Calculated properties

Crystal	Space group	Case	expt.	Theory	Remark	ω_max(Γ) [cm⁻¹]
TiTa2W3	Cmm2	-	-	DFT-PBEsol	without LO-TO splitting	221
tetragonal AuScTe2	#122	-	-	DFT-r2SCAN	without LO-TO splitting	240
trigonal ZrPt2S2Se4	#156	sheared by +3% between the [11-20] and [1-100] axes	-	r²SCAN+D3(BJ)	without LO-TO splitting	326
Cr2InGaO8	Imm2	-	-	DFT-PBEsol	without LO-TO splitting	749
monoclinic Sr3Ca3GeO8	#12	(001)-plane biaxial strain: +1.5%	-	DFT-r2SCAN	without LO-TO splitting	531
MoGeO2	R-3m	-3% uniaxial strain along [11-20]	-	HSE12s	without LO-TO splitting	607
rock-salt SrO	Fm-3m	+1.2% shear strain between [001] and [110]	unstrained SrO (Fm-3m): highest zone-centre phonon 224 cm⁻¹	DFT-r2SCAN	without LO-TO splitting	218
hexagonal ZnMoN2	#186	(10-10)-plane biaxial strain: +1%	-	PET-MAD-S 1.6 (machine-learned potential)	without LO-TO splitting	818
In3Al2N4Sb	R3m	-	-	PET-MAD-S 1.6 (machine-learned potential)	without LO-TO splitting	760
SnZn3Se3Te	P3m1	-	-	DFT-r2SCAN	without LO-TO splitting	215
monoclinic Ba2N2Br	#15	-2.4% uniaxial strain parallel to [100]	-	DFT-PBEsol	without LO-TO splitting	1314
beta-tellurium(VI) oxide	-	4 GPa	-	PET-OMAD-S (machine-learned potential)	without LO-TO splitting	752